O₄PbSn₃ in R3m, rhombohedral, at p = 1 GPa by rev-vdW-DF2 => computed smallest direct gap 1.478 eV
fluorite-type strontium difluoride by r2SCAN+D3(BJ) (remark: doubtful; without LO-TO splitting) => highest zone-center phonon 301 cm⁻¹; vs experiment: highest zone-centre phonon 383 cm⁻¹ (fluorite, 300 K)
zinc germanium dinitride in R3m, rhombohedral by PET-MAD-S 1.6 (machine-learned potential) (remark: without LO-TO splitting) => highest zone-center phonon 800 cm⁻¹; vs experiment: ZnGeN2 (Pna21): highest zone-centre phonon 785.9 cm⁻¹ (single crystal, polarized micro-Raman)
AgO₆SbZr₂ in P4/mmm, tetragonal by SevenNet-0 (machine-learned potential) => volume 14.0 Å³ per atom
Al₂As₂InSb in P3m1, trigonal by GGA-PBEsol => volume 26.7 Å³ per atom
Fe₄NiPd₂Pt in C2/m, monoclinic by MACE-MPA-0 (machine-learned potential) => volume 13.4 Å³ per atom
tetragonal chromium monoboride by MACE-MPA-0 (machine-learned potential) => formation energy -0.54 eV per atom; vs experiment: CrB (orthorhombic, Cmcm): formation enthalpy -75.4 kJ/mol
IrNi₂PdSi₄ in Pm, monoclinic by SevenNet-0 (machine-learned potential) (remark: doubtful: it relaxed to a cell whose proportions differ from the given one's by over 8%) => formation energy -0.57 eV per atom